Computed values

* ordered In0.5Al0.5P (space group P-4m2), under biaxial strain of -0.5% in the (001) plane: PBE softest optical mode frequency at q = 0 (negative if unstable) 99.36 1/cm, mean high-frequency relative permittivity 9.421, n∞ (orientational average) 3.069; vs experiment: In0.5Al0.5P (alloy, F-43m): refractive index 2.9251 (film, at 1735.21 nm, spectroscopic ellipsometry at 1.735 µm)
* AgCl2Li (space group R-3m): PBE hole eff. mass (directional harmonic avg.) 0.986 mₑ
* N7Ti6Zr (space group R-3m): GFN1-xTB (tight binding) V/N 9.2 Å³/atom
* Co3Fe4Pd (space group P4/mmm): MACE-MPA-0 (machine-learned potential) shear modulus (VRH average) 74.35 GPa, VRH-averaged elastic modulus E 196.9 GPa, elastic constant C11 254.1 GPa, elastic constant C12 132.3 GPa, elastic constant C13 171.2 GPa, elastic constant C33 225.6 GPa
* RuNi3Si2 (space group P-3m1): SevenNet-0 (machine-learned potential) (remark: without LO-TO splitting) highest Γ-point phonon frequency 367 1/cm
* ordered In0.5GaAl0.5O3 (space group R3): rSCAN calculated bandgap 3.04 eV
* TiMoTe4 (space group P-6m2): rev-vdW-DF2 V/N 26.1 Å³/atom
* Ca2HSb (space group P-6m2), at 6 GPa: SCAN hole eff. mass (directional harmonic avg.) 1.029 mₑ
* Al2AsInN2 (space group Imm2): PBEsol V/N 15.0 Å³/atom
* Sb2SnZn (space group I-42d), +1.6% strain along the [001] axis, no transverse cell relaxation: PET-MAD-S 1.6 (machine-learned potential) (remark: without LO-TO splitting) highest Γ-point phonon frequency 199 1/cm
* Mo3ReS8 (space group Pmm2), under uniaxial strain of -1% in the [100] direction: GFN1-xTB (tight binding) mean density of states in a window of roughly ±0.4 eV centred on EF 0.244 states/eV per atom
* CsSb2Se4 (space group P-1), under biaxial strain of +1% in the (001) plane: PBE+D3(BJ) V/N 30.8 Å³/atom
* Al2BaHfO6 (space group I-42m): PBE (remark: doubtful: it includes the strain energy of another functional's geometry) ΔHf -2.95 eV atom⁻¹
* HfMn2 (space group P63/mmc), under biaxial strain of -1% in the (11-20) plane: LAK mean density of states in a window of roughly ±0.4 eV centred on EF 1.094 states/eV per atom
* MnCoNi2 (space group Pmmm), -0.8% uniaxial strain along [100]: PET-OMat-S (machine-learned potential) V/N 11.3 Å³/atom
* InTe2 (space group P-3m1): r²SCAN calculated bandgap 0.00 eV